Calculated properties

Compound	Space group	Case	Method	Result	observed
MoTiN2	P6_3/mmc	-1% biaxial strain in the (0001) plane	PET-OMat-S (machine-learned potential)	lowest optical phonon at the zone centre (negative if imaginary) 123.7 cm⁻¹	-
lithium antimonate	R-3	on the lattice of LiBiO3	r2SCAN	lowest optical phonon at the zone centre (negative if imaginary) 138.1 cm⁻¹; mean electronic relative permittivity 3.468; long-wavelength refractive index (mean over directions) 1.862; birefringence (extraordinary less ordinary index) -0.249	-
hcp Ag	P63/mmc	-	MACE-MPA-0 (machine-learned potential)	lowest optical phonon at the zone centre (negative if imaginary) 62.43 cm⁻¹	-
hafnium silicon selenide	P4/nmm	-	r2SCAN+rVV10	lowest optical phonon at the zone centre (negative if imaginary) 95.54 cm⁻¹	-
HgCdPCl	Pmm2	-1.2% biaxial strain in the (010) plane	PBE+D3(BJ)	lowest optical phonon at the zone centre (negative if imaginary) 50.25 cm⁻¹	-
SnGeSeTe	R3m	-	MACE-MPA-0 (machine-learned potential)	lowest optical phonon at the zone centre (negative if imaginary) 58.64 cm⁻¹	-
AlInZn2O5	P6_3/mmc	+2% biaxial strain in the (0001) plane, other dimensions held	PBEsol	lowest optical phonon at the zone centre (negative if imaginary) 41.27 cm⁻¹; mean electronic relative permittivity 4.353; long-wavelength refractive index (mean over directions) 2.086; birefringence (extraordinary less ordinary index) -0.039	-
ordered In0.2Al0.8N	R-3m	-1.5% biaxial strain in the (0001) plane	PBEsol	lowest optical phonon at the zone centre (negative if imaginary) 119.6 cm⁻¹; mean electronic relative permittivity 5.896; long-wavelength refractive index (mean over directions) 2.428; birefringence (extraordinary less ordinary index) 0.088	In0.2Al0.8N (alloy, P63mc): electronic permittivity 4.57 (film, in the basal plane, 300 K, spectroscopic ellipsometry), size of the birefringence 0.068 (film, at 413 nm, optically positive, spectroscopic ellipsometry)